Simulation summary

formula  space group  system  functional  result  experiment
gadolinium trihydride  P6_3/mmc  +1% (0001) biaxial strain  HSE06  density of states within about 0.2 eV of the Fermi level 0.015 states/eV per atom; largest spin moment on one atom 6.865 μB  -
MgCu4P2  R-3m  +1% uniaxial strain along [11-20]  r2SCAN  density of states within about 0.2 eV of the Fermi level 0.131 states/eV per atom; energy relative to the unstrained cell 0.220 meV/atom; uniaxial stress, positive in tension 0.824 GPa  -
Fe4 Pd3 Rh1  P4/mmm  -  r2SCAN  density of states within about 0.2 eV of the Fermi level 0.708 states/eV per atom; spin polarisation near the Fermi level -65.87 %; largest spin moment on one atom 3.361 μB  -
As3 B1 Ga4 N2  R3m  using the Ga4BN2P3 cell parameters  PBEsol  density of states within about 0.2 eV of the Fermi level 0.186 states/eV per atom  -
K2NiF4-type La2NiO4  -  -  rVV10  density of states within about 0.2 eV of the Fermi level 0.228 states/eV per atom; spin polarisation near the Fermi level -36.88 %; largest spin moment on one atom 1.002 μB  La2NiO4 (P42/ncm): ordered moment 1.7 μB (for Ni, roughly)
body-centered cubic lead  -  +0.5% uniaxial strain parallel to [001]  PBEsol  density of states within about 0.2 eV of the Fermi level 0.571 states/eV per atom; mean Fermi velocity 13.54 10⁵ m/s; energy relative to the unstrained cell -0.190 meV/atom; uniaxial stress, positive in tension -0.269 GPa  -
Fe1 Hf2 Ir1  P4/mmm  -  LDA  density of states within about 0.2 eV of the Fermi level 0.573 states/eV per atom; mean Fermi velocity 5.282 10⁵ m/s; spin polarisation near the Fermi level 45.05 %; largest spin moment on one atom 0.933 μB  -
Hg1 S1 Sn1  Cmcm  2 GPa  r2SCAN+rVV10  density of states within about 0.2 eV of the Fermi level 0.098 states/eV per atom  -
Ba2 Ni3 Pt1  R-3m  -2% uniaxial strain parallel to [0001]  PBEsol  density of states within about 0.2 eV of the Fermi level 0.464 states/eV per atom; energy relative to the unstrained cell 2.019 meV/atom; uniaxial stress, positive in tension -1.904 GPa  -
Hf1 Mg1 Sc1  I4mm  -  MS2  density of states within about 0.2 eV of the Fermi level 0.727 states/eV per atom; mean Fermi velocity 2.920 10⁵ m/s  -
Al1 Nb2 Ta1 V2  C2/m  [001], [010] shear strain component = +1.5%  SOGGA  density of states within about 0.2 eV of the Fermi level 0.940 states/eV per atom; energy relative to the unstrained cell 0.822 meV/atom; shear stress 1.129 GPa  -
Cl6 Hf2 Li1  P-31m  -  BLYP  density of states within about 0.2 eV of the Fermi level 0.910 states/eV per atom  -
Cr1 Ti2  I4/mmm  -1.5% (001) biaxial strain  HSE06  density of states within about 0.2 eV of the Fermi level 0.868 states/eV per atom; mean Fermi velocity 4.334 10⁵ m/s  -
ordered SnCdSe0.5Te1.5  I4/mmm  -  HSE06  density of states within about 0.2 eV of the Fermi level 0.156 states/eV per atom  -
Fe5Ge  P-3m1  -1% biaxial strain in the (11-20) plane  PBEsol  density of states within about 0.2 eV of the Fermi level 0.806 states/eV per atom; spin polarisation near the Fermi level -22.71 %; largest spin moment on one atom 2.352 μB; mean in-plane stress, positive in tension -4.317 GPa  -
Co2 Ge2 Ni1 Ru1  P3m1  -  GAM  density of states within about 0.2 eV of the Fermi level 0.906 states/eV per atom; spin polarisation near the Fermi level -36.61 %; largest spin moment on one atom 0.946 μB  -
Al2 B2 Ni1  P4/mbm  -  HSE06  density of states within about 0.2 eV of the Fermi level 0.195 states/eV per atom; shear modulus (Hill average) 120.2 GPa; Young's modulus (Hill average) 298.9 GPa; elastic constant C11 442.8 GPa; elastic constant C12 76.00 GPa; elastic constant C13 82.64 GPa  -
La4 Li1 Pd3  Pmm2  -  HSE06  density of states within about 0.2 eV of the Fermi level 0.698 states/eV per atom  -
ordered CdS0.4Se0.2Te0.4  R-3m  -  PBEsol  density of states within about 0.2 eV of the Fermi level 0.231 states/eV per atom  -
SnGePb6  Pmm2  at 1 GPa  LDA  density of states within about 0.2 eV of the Fermi level 0.265 states/eV per atom  -
Ca1 Mn1 P2 W1  I-4m2  +2% axial strain along [100] at fixed cross-section  MVS  density of states within about 0.2 eV of the Fermi level 0.470 states/eV per atom; spin polarisation near the Fermi level -18.52 %; largest spin moment on one atom 3.168 μB  -
Ba3C  Cmme  -  r2SCAN  density of states within about 0.2 eV of the Fermi level 1.376 states/eV per atom  -
Nb1 Pt1 S6 Sn1  P3m1  2 GPa  r2SCAN+rVV10  density of states within about 0.2 eV of the Fermi level 0.255 states/eV per atom  -
Ge1 Ni7  P-6m2  +1.2% (0001) biaxial strain  PBEsol  density of states within about 0.2 eV of the Fermi level 1.579 states/eV per atom; spin polarisation near the Fermi level -61.70 %; largest spin moment on one atom 0.565 μB; energy relative to the unstrained cell 3.779 meV/atom; mean in-plane stress, positive in tension 4.446 GPa  -
titanium trichloride  -  nanosheet, uniaxially strained by +4% along a shortest lattice vector  WC  density of states within about 0.2 eV of the Fermi level 0.938 states/eV per atom; spin polarisation near the Fermi level 100 %; largest spin moment on one atom 0.790 μB  -
TiVCu  Cmmm  -  optB88-vdW  density of states within about 0.2 eV of the Fermi level 1.038 states/eV per atom  -
Ir3 Ni1 Pt2  C2/m  -  optB86b-vdW  density of states within about 0.2 eV of the Fermi level 1.376 states/eV per atom  -
Nb2 Pt1  I4/mcm  -  LDA  density of states within about 0.2 eV of the Fermi level 0.954 states/eV per atom  -
Mg1 Zn1 Zr1  P4/nmm  [100], [001] shear strain component = +3%  HSE06  density of states within about 0.2 eV of the Fermi level 0.493 states/eV per atom; energy relative to the unstrained cell 3.854 meV/atom; shear stress 2.075 GPa  -
SbPS  P4/nmm  on the lattice of SbPSe  rVV10  density of states within about 0.2 eV of the Fermi level 0.315 states/eV per atom  -
Ag1 Cu8  R-3  -  LDA  density of states within about 0.2 eV of the Fermi level 0.291 states/eV per atom  -
Cu1 La1 O3  Pm-3m  4 GPa  r2SCAN  density of states within about 0.2 eV of the Fermi level 0.214 states/eV per atom  -